DFT results

With revTPSS, we obtain for hexagonal Ga2La (No. 191) a volume of 23.2 Å3/atom. In experiments on it, the volume is 23.71 Å³/atom (diffraction).
With r2SCAN, we obtain for trigonal GaPtGe (No. 156) a volume of 17.7 Å3/atom.
With r2SCAN, we obtain for Ag3Hg (P2/m) a volume of 18.3 Å3/atom.
Calculations on orthorhombic Os10Ta3Hf2Sc5 (No. 71) with r2SCAN yield a volume of 16.3 Å3/atom.
With r2SCAN, we obtain for hexagonal Sc3GeS2 (No. 182) a volume of 19.1 Å3/atom.
Calculations on monoclinic Cm2MoO6 (No. 15) with r²SCAN+U yield a volume of 13.8 Å3/atom.
With r2SCAN, we obtain for Y2AlSiO5N (C2) a volume of 12.9 Å3/atom.
With r²SCAN+rVV10, we obtain for Zn8In8Sb8HTe8 (Cm) a volume of 30.4 Å3/atom.
With r²SCAN+rVV10, we obtain for orthorhombic ScSbO4 (No. 30) a volume of 11.5 Å3/atom.
Calculations on rhombohedral SnY4CsS4 (No. 166) with r2SCAN yield a volume of 25.9 Å3/atom.
Calculations on orthorhombic MgOHF (No. 62) with r2SCAN yield a volume of 9.0 Å3/atom. Experiment gives it a volume of 9.10 Å³/atom (diffraction).
With HSE06, we obtain for rhombohedral Ti5O25As6 (No. 148) a volume of 16.1 Å3/atom.